Calculated properties

DFT (PBE) run on TiAl2 [Cmmm], -2.4% biaxial strain in the (001) plane (remark: without LO-TO splitting) finished: maximum zone-center phonon frequency (no LO-TO splitting) = 366 cm-1
DFT (PBEsol) run on B2 RuAl, +1.6% axial strain along [001] at fixed cross-section (remark: without LO-TO splitting) finished: maximum zone-center phonon frequency (no LO-TO splitting) = 315 cm-1
DFT (PBE) run on tetragonal PbTiO3 [P4mm], biaxially strained by +1.6% in the (001) plane (remark: doubtful: it relaxed to a cell whose proportions differ from the given one's by over 8%; without LO-TO splitting) finished: maximum zone-center phonon frequency (no LO-TO splitting) = 748 cm-1 [observed: unstrained PbTiO3 (tetragonal perovskite, P4mm): highest zone-centre phonon 626.8 cm⁻¹ (ceramic, 300 K, unpolarised Raman)]
DFT-LDA run on rock-salt VC [Fm-3m] (remark: without LO-TO splitting) finished: maximum zone-center phonon frequency (no LO-TO splitting) = 586 cm-1
DFT (PBEsol) run on InAlPSb [Pmm2], ε_[001] = -1.2%, uniaxial (remark: without LO-TO splitting) finished: maximum zone-center phonon frequency (no LO-TO splitting) = 368 cm-1
rigid-ion Morse (force field) run on ordered Mg0.25Zn0.75O [P-4m2], ε_[110] = +4.5%, uniaxial (remark: without LO-TO splitting) finished: maximum zone-center phonon frequency (no LO-TO splitting) = 661 cm-1
PET-MAD-S 1.6 (machine-learned potential) run on MoAg [Cmmm], shear strain of +0.75% between the [010] and [100] directions (remark: without LO-TO splitting) finished: maximum zone-center phonon frequency (no LO-TO splitting) = 183 cm-1
MACE-MPA-0 (machine-learned potential) run on WSiC2 [P63mc] (remark: without LO-TO splitting) finished: maximum zone-center phonon frequency (no LO-TO splitting) = 698 cm-1
GFN1-xTB (tight binding) run on B20 CoSi [P213], -1% uniaxial strain along [001] (remark: without LO-TO splitting) finished: maximum zone-center phonon frequency (no LO-TO splitting) = 420 cm-1 [observed: unstrained CoSi (B20 cubic, P213): highest zone-centre phonon 423.4 cm⁻¹ (single crystal, 40 K, inelastic neutron scattering)]
DFT-LDA run on CuZn3O4 [C2/m] (remark: without LO-TO splitting) finished: maximum zone-center phonon frequency (no LO-TO splitting) = 541 cm-1
PET-OMat-S (machine-learned potential) run on La2RuScO6 [P4/mmm] (remark: without LO-TO splitting) finished: maximum zone-center phonon frequency (no LO-TO splitting) = 745 cm-1
GFN1-xTB (tight binding) run on In3Ga2AlP6 [P3m1] (remark: without LO-TO splitting) finished: maximum zone-center phonon frequency (no LO-TO splitting) = 387 cm-1
DFT-LDA run on berndtite (SnS2) [P-3m1], biaxially strained by -1% in the (0001) plane (remark: without LO-TO splitting) finished: maximum zone-center phonon frequency (no LO-TO splitting) = 345 cm-1 [observed: unstrained SnS2 (P-3m1): highest zone-centre phonon 339 cm⁻¹ (single crystal, room-temperature far-infrared reflectivity)]
rVV10 run on SrSnBr4 [P4/nmm] (remark: without LO-TO splitting) finished: maximum zone-center phonon frequency (no LO-TO splitting) = 176 cm-1
PET-MAD-S 1.6 (machine-learned potential) run on La2BiSb3 [Aem2] (remark: without LO-TO splitting) finished: maximum zone-center phonon frequency (no LO-TO splitting) = 139 cm-1
r2SCAN meta-GGA run on K2TaSbO6 [P4/mmm] (remark: without LO-TO splitting) finished: maximum zone-center phonon frequency (no LO-TO splitting) = 822 cm-1
PBE+D3(BJ) run on tetragonal BiOBr (remark: without LO-TO splitting) finished: maximum zone-center phonon frequency (no LO-TO splitting) = 452 cm-1
GFN1-xTB (tight binding) run on MoSSe, ultrathin sheet (remark: without LO-TO splitting) finished: maximum zone-center phonon frequency (no LO-TO splitting) = 377 cm-1
r2SCAN meta-GGA run on zinc blende BP [F-43m] (remark: without LO-TO splitting) finished: maximum zone-center phonon frequency (no LO-TO splitting) = 818 cm-1 [observed: highest zone-centre phonon 794 cm⁻¹ (zinc blende, 300 K, Raman scattering)]
PET-OMat-S (machine-learned potential) run on Ca2SbCl [P3m1] (remark: without LO-TO splitting) finished: maximum zone-center phonon frequency (no LO-TO splitting) = 230 cm-1
DFT (PBEsol) run on BaAl2HfO6 [P4/mmm], at a pressure of 10 GPa (remark: without LO-TO splitting) finished: maximum zone-center phonon frequency (no LO-TO splitting) = 906 cm-1
r2SCAN meta-GGA run on 2H-Ge (remark: without LO-TO splitting) finished: maximum zone-center phonon frequency (no LO-TO splitting) = 299 cm-1 [observed: highest zone-centre phonon 299 cm⁻¹ (4-layer polytype, powder, Raman)]
PET-OMat-S (machine-learned potential) run on CdFe2SiO6 [P-3m1] (remark: without LO-TO splitting) finished: maximum zone-center phonon frequency (no LO-TO splitting) = 757 cm-1
MACE-MPA-0 (machine-learned potential) run on CrNbSe4 [Cmmm] (remark: without LO-TO splitting) finished: maximum zone-center phonon frequency (no LO-TO splitting) = 215 cm-1